## intermetallic Dy3Ni6Al2 (Im-3m)
r²SCAN results
volume: 15.8 Å³/atom
experiment: volume = 16.12 Å³/atom (diffraction)

## LuWO4 (P2/c)
r²SCAN+U+rVV10 results
volume: 11.7 Å³/atom

## Ca4P2O (I4/mmm)
r²SCAN results
volume: 21.6 Å³/atom

## thortveitite-type manganese pyrophosphate
r²SCAN+U results
volume: 11.5 Å³/atom
experiment: volume = 11.45 Å³/atom (diffraction)

## Sb2AsS2 (C2/m)
r²SCAN+rVV10 results
volume: 24.6 Å³/atom
experiment: volume = 24.04 Å³/atom (diffraction)

## Ca4NiCo3Si8O24 (P1)
r²SCAN results
volume: 11.0 Å³/atom

## B8O (Cm)
r²SCAN results
volume: 7.4 Å³/atom

## silver niobium fluoride AgNbF6 (R-3)
r²SCAN+rVV10 results
volume: 15.0 Å³/atom